Q: What does PET-OMat (a learned potential that was trained on PBE), at its own relaxed structure and not DFT's give for cubic In3Ce (Pm-3m)?
A: The volume per atom is 26.3 Å3/atom.
In the lab, it shows a volume of 25.80 Å³/atom (diffraction).

Q: What does PBEsol, at 300 K with vibrations, on the crystal relaxed again in that give for Ni (nickel)?
A: The volume per atom is 10.5 Å3/atom.
Experiment gives it a volume of 10.94 Å³/atom (diffraction).

Task: estimate the r2SCAN+D4 result for cubic Rh3Ce (Pm-3m).
Answer: volume per atom 16.2 Å3/atom
In experiments on it, the volume is 16.28 Å³/atom (diffraction).

Q: What does rVV10 give for SrZrO3 (Pnma)?
A: The volume per atom is 14.2 Å3/atom.
Experiment gives it a volume of 13.79 Å³/atom (diffraction).